DFT results

With r2SCAN+rVV10, we obtain for Mn replacing Au (site 2 of 2) in Au3 O6 Tl1 [C2/m, No. 12] (1 in 9) a computed maximum gap around the Fermi energy of 0.995 eV and a computed E$_{gap}$ (HOMO-LUMO) of 0.995 eV.
With hybrid DFT (HSE06), we obtain for Sb replacing As in As2 Ba1 Hf1 O8 [P-3, No. 147] (1 in 6) a computed maximum gap around the Fermi energy of 5.200 eV and a computed E$_{gap}$ (HOMO-LUMO) of 5.200 eV.
With evGW@r2SCAN, we obtain for Al1 Ba3 N3 [P6$_3$/m, No. 176] a computed maximum gap around the Fermi energy of 0.542 eV and a computed E$_{gap}$ (HOMO-LUMO) of 0.542 eV.
With hybrid DFT (HSE06), we obtain for a neutral In interstitial in InGaAl2P4 [Amm2] (32-atom cell) a computed maximum gap around the Fermi energy of 1.248 eV and a computed E$_{gap}$ (HOMO-LUMO) of 0.000 eV.
With DFT (PBEsol), we obtain for Ge replacing Al in Al1 B2 Bi1 O6 [C2, No. 5] (1 in 4) a computed maximum gap around the Fermi energy of 3.367 eV and a computed E$_{gap}$ (HOMO-LUMO) of 0.124 eV.
Calculations on the neutral Ge self-interstitial in Ge1 I1 O6 Rb1 [P312, No. 149] (27-atom cell) with hybrid DFT (HSE06) yield a computed maximum gap around the Fermi energy of 3.402 eV and a computed E$_{gap}$ (HOMO-LUMO) of 3.402 eV.
With N12, we obtain for Al1 As4 Ga5 Sb2 [Pmm2, No. 25] a computed maximum gap around the Fermi energy of 0.252 eV and a computed E$_{gap}$ (HOMO-LUMO) of 0.252 eV.
Calculations on Ga replacing Sn in Ca1 O3 Sn1 [R-3, No. 148] (1 in 8) with hybrid DFT (HSE06) yield a computed maximum gap around the Fermi energy of 4.090 eV, a computed E$_{gap}$ (HOMO-LUMO) of 0.565 eV, a net spin magnetisation per cell of 1 Bohr magnetons and a highest spin moment of any atom of 0.274 Bohr magnetons. In the lab, undoped Ca1 O3 Sn1 (R-3) shows a band gap of 4.4 eV (powder, optical absorption).
With hybrid DFT (HSE06), we obtain for Cs2 Ni3 S4 [Fmmm, No. 69] a computed maximum gap around the Fermi energy of 2.415 eV and a computed E$_{gap}$ (HOMO-LUMO) of 2.415 eV.
Calculations on Sn substituting for Be in zinc-blende BeS [F-43m] (1 in 27) with HISS yield a computed maximum gap around the Fermi energy of 2.392 eV and a computed E$_{gap}$ (HOMO-LUMO) of 1.295 eV. In the lab, undoped BeS (F-43m) shows a band gap of 5.5 eV.
Calculations on Bi replacing Te (site 2 of 3) in Cd5 Se3 Te3 Zn1 [P3m1, No. 156] (1 in 9) with r2SCAN+D4 yield a computed maximum gap around the Fermi energy of 0.369 eV and a computed E$_{gap}$ (HOMO-LUMO) of 0.000 eV.
Calculations on SrCa8Sb6 [R-3] with MS-B86bl yield a computed maximum gap around the Fermi energy of 1.254 eV and a computed E$_{gap}$ (HOMO-LUMO) of 1.254 eV.
Calculations on Cd1 Mg3 S6 Zn2 [Cm, No. 8] with hybrid DFT (HSE06) yield a computed maximum gap around the Fermi energy of 3.333 eV and a computed E$_{gap}$ (HOMO-LUMO) of 3.333 eV.
Calculations on a neutral S monovacancy in Ag2 Ra1 S4 Sn1 [I222, No. 23] (32-atom cell) with r2SCANh yield a computed maximum gap around the Fermi energy of 1.879 eV and a computed E$_{gap}$ (HOMO-LUMO) of 1.879 eV.
With hybrid DFT (HSE06), we obtain for Cd5 Hg1 S4 Se2 [P3m1, No. 156] a computed maximum gap around the Fermi energy of 1.296 eV and a computed E$_{gap}$ (HOMO-LUMO) of 1.296 eV.
Calculations on a neutral Se monovacancy (site 2 of 3) in Ga1 In1 Se1 Te1 [P3m1, No. 156] (36-atom cell) with HSE06+D3(BJ) yield a computed maximum gap around the Fermi energy of 0.907 eV and a computed E$_{gap}$ (HOMO-LUMO) of 0.907 eV.
With DFT (PBEsol), we obtain for a neutral Cd monovacancy (site 1 of 2) in Cd3 Mg1 Te4 [I-42m, No. 121] (40-atom cell) a computed maximum gap around the Fermi energy of 1.085 eV and a computed E$_{gap}$ (HOMO-LUMO) of 0.000 eV.
With DFT-LDA, we obtain for Cd1 O6 Zn5 [C222, No. 21] a computed maximum gap around the Fermi energy of 0.551 eV and a computed E$_{gap}$ (HOMO-LUMO) of 0.551 eV.
Calculations on a neutral O monovacancy (next to 1 Mg, 2 Sn and 1 Zn) in Mg3 O8 Sn2 Zn1 [Imm2, No. 44] (28-atom cell) with LC-ωPBE yield a computed maximum gap around the Fermi energy of 7.307 eV and a computed E$_{gap}$ (HOMO-LUMO) of 7.307 eV.
With hybrid DFT (HSE06), we obtain for Ga2 Hg1 Se2 Te2 [C2, No. 5] a computed maximum gap around the Fermi energy of 1.447 eV and a computed E$_{gap}$ (HOMO-LUMO) of 1.447 eV.
With evGW0@r2SCAN, we obtain for Y substituting for In in thortveitite-type In2Ge2O7 [C2/m] (1 in 6) a computed maximum gap around the Fermi energy of 4.415 eV and a computed E$_{gap}$ (HOMO-LUMO) of 4.415 eV. Measurements on undoped In2Ge2O7 (C2/m) find a band gap of 4.43 eV.
With hybrid DFT (HSE06), we obtain for O replacing F (next to 1 Sn) in F6 Pb1 Rb2 Sn1 [R3, No. 146] (1 in 24) (remark: doubtful: a missing or small moment may come from starting with too little spin, or none) a computed maximum gap around the Fermi energy of 2.058 eV and a computed E$_{gap}$ (HOMO-LUMO) of 0.000 eV.
With hybrid DFT (HSE06), we obtain for Pb substituting for La in hexagonal La2O3 [P-3m1] (1 in 18) a computed maximum gap around the Fermi energy of 3.207 eV, a computed E$_{gap}$ (HOMO-LUMO) of 1.205 eV, a net spin magnetisation per cell of 1 Bohr magnetons and a highest spin moment of any atom of 0.168 Bohr magnetons. Measurements on undoped La2O3 (P-3m1) find a band gap of 6.0 eV (indirect, approximate).
With GW (G0W0 from r2SCAN), we obtain for As2 Ga2 In5 P5 [Imm2, No. 44] a computed maximum gap around the Fermi energy of 1.086 eV and a computed E$_{gap}$ (HOMO-LUMO) of 1.086 eV.
With hybrid DFT (HSE06), we obtain for S replacing O (site 2 of 3) in Hf3 O8 Sr2 [C2/m, No. 12] (1 in 16) a computed maximum gap around the Fermi energy of 5.150 eV and a computed E$_{gap}$ (HOMO-LUMO) of 5.150 eV.
Calculations on As4 Be1 Cd1 Ge2 [I-4, No. 82] with DSH yield a computed maximum gap around the Fermi energy of 1.029 eV and a computed E$_{gap}$ (HOMO-LUMO) of 1.029 eV.
Calculations on S2 Ti1 [I4$_1$/amd, No. 141] with HISS yield a computed maximum gap around the Fermi energy of 0.308 eV and a computed E$_{gap}$ (HOMO-LUMO) of 0.308 eV. Experimentally, S2 Ti1 (P-3m1) has a band gap of 0.3 eV (give or take 0.1, an indirect gap, at an unstated temperature, by angle-resolved photoemission, on a nearly stoichiometric sample).
Calculations on a neutral Pt-on-S antisite (next to 3 Sn) in Sn3PtS8 [R-3m] (24-atom cell) with r2SCAN50 yield a computed maximum gap around the Fermi energy of 3.390 eV and a computed E$_{gap}$ (HOMO-LUMO) of 3.390 eV.
Calculations on neutral O in an interstitial position in F5 Mg1 Ni1 [C2/c, No. 15] (28-atom cell) with hybrid DFT (HSE06) (remark: not the ground state) yield a computed maximum gap around the Fermi energy of 2.380 eV, a computed E$_{gap}$ (HOMO-LUMO) of 2.380 eV, a net spin magnetisation per cell of 4 Bohr magnetons and a highest spin moment of any atom of 0.936 Bohr magnetons.
Calculations on Ga1 K1 Se2 [C2/c, No. 15] with GW (G0W0 from r2SCAN) yield a computed maximum gap around the Fermi energy of 3.886 eV and a computed E$_{gap}$ (HOMO-LUMO) of 3.886 eV.
Calculations on Hf replacing Gd (site 2 of 2) in Gd1 In1 O3 [P6$_3$cm, No. 185] (1 in 6) with hybrid DFT (HSE06) yield a computed maximum gap around the Fermi energy of 2.991 eV and a computed E$_{gap}$ (HOMO-LUMO) of 0.000 eV.
Calculations on Ag2 S6 Sc2 Sn1 [C2/m, No. 12] with DFT (PBEsol) yield a computed maximum gap around the Fermi energy of 0.351 eV and a computed E$_{gap}$ (HOMO-LUMO) of 0.351 eV.